GaAlBi2 (P3m1) by GGA-PBEsol => D(E) averaged from about 0.2 eV below to about 0.2 eV above E_F 0.045 states/eV per atom
MgZn₅O₆ (R3, no. 146), biaxial ε_∥ = +3%, (101̄0) plane by rigid-ion Morse (force field) => E_strained − E_unstrained 11.12 meV atom⁻¹, direction-averaged in-plane stress σ_ip (positive for tension) 5.366 GPa
GeAs₂STe₃ (Imm2, no. 44), at 1 gigapascals by GGA-PBE => lattice parameter along the a axis 5.678 Å, lattice constant b 5.704 Å, unit-cell parameter c 11.70 Å, mass per unit volume 5.588 g cm⁻³, mean nearest-neighbour distance 2.571 Å, minimum distance from S to its nearest neighbors 2.335 Å
RuNi₂Si₆ (P3̄m1, no. 164) by PET-OMat-S (machine-learned potential) => lowest optical-branch frequency at the BZ center (negative for an imaginary mode) 65.20 cm-1
TiFe₃N (Pm3̄m, no. 221) by optB88-vdW (remark: doubtful: it includes the strain energy of another functional's geometry) => ΔE_f -0.4 eV/atom
Mg₃Zn₃S₅Se (P3m1, no. 156) by GLLB-SC => m_e* 0.24 m₀
Sr₂HfRuO₆ (I4/m, no. 87) by GGA-PBE => mass per unit volume 6.960 g cm⁻³, mean nearest-neighbour distance 2.138 Å, lattice parameter along the a axis 5.684 Å, unit-cell parameter c 8.134 Å, average Hf-site bond length (6 nearest neighbors) 2.065 Å
WSeTe, sheet by r²SCAN => mean 2D Young's modulus 107.2 N/m
CuPt7 (Fm-3m) by MACE-MPA-0 (machine-learned potential) => volume 15 Å3/atom; vs expt.: volume = 14.77 Å³/atom (diffraction)
InGaSb₂ (P3m1, no. 156) by GGA-PBEsol => lattice parameter along the a axis 4.444 Å, unit-cell parameter c 7.337 Å, mass per unit volume 5.665 g cm⁻³, mean nearest-neighbour distance 2.694 Å, minimum distance from Ga to its nearest neighbors 2.655 Å, maximum distance from Ga to its first-shell neighbors 2.696 Å
MoGeSi (I4mm) by GGA-PBE => lattice parameter along the a axis 3.277 Å, unit-cell parameter c 8.086 Å, mass per unit volume 7.523 g cm⁻³, mean nearest-neighbour distance 2.639 Å
FeCo2NiB2 (Cm) by PET-OMat-S (machine-learned potential) => lowest optical-branch frequency at the BZ center (negative for an imaginary mode) 124.4 cm-1
NbNi₄Sn (F4̄3m, no. 216), lattice fixed to that of ZrNi₄Sn by WC (remark: doubtful: the smearing may have much effect on the result) => net spin moment 0.0 μ_B/atom
hexagonal Y₂O₃ (P3̄m1, no. 164), biaxial ε_∥ = +2%, (101̄0) plane by GGA-PBEsol => unit-cell parameter c 5.899 Å, mass per unit volume 5.564 g cm⁻³, mean nearest-neighbour distance 2.241 Å, minimum distance from O to its nearest neighbors 2.187 Å, maximum distance from O to its first-shell neighbors 2.618 Å, ε_zz (z normal to the (101̄0) plane) -2.205 %; vs expt.: unstrained Y2O3 (cubic, Ia-3): density = 5 g/cm³ (theoretical density, X-ray and pycnometer)
WCo₂ (Fd3̄m, no. 227) by GGA-PBEsol => mass per unit volume 14.37 g cm⁻³, mean nearest-neighbour distance 2.443 Å, lattice parameter along the a axis 6.534 Å, average W-site bond length (16 nearest neighbors) 2.739 Å
PbMgSeTe (R3m, no. 160) by rVV10 => lowest optical-branch frequency at the BZ center (negative for an imaginary mode) 32.56 cm-1
gamma-Ni by GGA-PBE => D(E) averaged from about 0.2 eV below to about 0.2 eV above E_F 1.589 states/eV per atom, mean Fermi velocity ⟨v_F⟩ 2.948 10⁵ m/s, spin polarization near the Fermi level -78.73 %, maximum atom-resolved spin moment 0.666 μB, VRH shear modulus G 95.88 GPa, aggregate Young's modulus Y (VRH) 247.6 GPa; vs expt.: ordered moment = 0.6 μB (for Ni, reduced to saturation at 0 K), shear modulus = 78 GPa (fcc), Young's modulus = 206 GPa (fcc)
RbIF₂ (R3̄m, no. 166) by GGA-PBE => hole eff. mass (directional harmonic avg.) 2.053 m₀
Zr2CN (R-3m), +3% biaxial strain in the (0001) plane, other dimensions held by r²SCAN => mean nearest-neighbour distance 2.369 Å, minimum distance from Zr to its nearest neighbors 2.364 Å, maximum distance from Zr to its first-shell neighbors 2.382 Å
Mo₅Ag (P2/m, no. 10), uniaxial [001] strain of +2% by EAM (force field) => E_strained − E_unstrained 5.189 meV atom⁻¹, tension-positive uniaxial stress 5.163 GPa
hexagonal Ge₂Sb₂Te₅ (P3̄m1, no. 164) by LDA+SOC (remark: doubtful: the gap is so narrow that the bands may be crossed or inverted) => calculated E_gap 0.0 eV; vs expt.: optical gap = 0.5 eV (hexagonal)
W₃NbC₄ (P4/mmm, no. 123) by GGA-PBE => mass per unit volume 13.51 g cm⁻³, mean nearest-neighbour distance 2.187 Å, lattice parameter along the a axis 3.111 Å, unit-cell parameter c 8.794 Å, average W-site bond length (6 nearest neighbors) 2.197 Å
CoNiGeSi (Pmm2, no. 25), biaxial ε_∥ = -2.4%, (010) plane by AM05 => D(E) averaged from about 0.2 eV below to about 0.2 eV above E_F 0.486 states/eV per atom, mean Fermi velocity ⟨v_F⟩ 3.301 10⁵ m/s, E_strained − E_unstrained 11.09 meV atom⁻¹, direction-averaged in-plane stress σ_ip (positive for tension) -6.782 GPa
Zr4Bi5P3 (Pm) by GGA-PBE => D(E) averaged from about 0.4 eV below to about 0.4 eV above E_F 0.471 states/eV per atom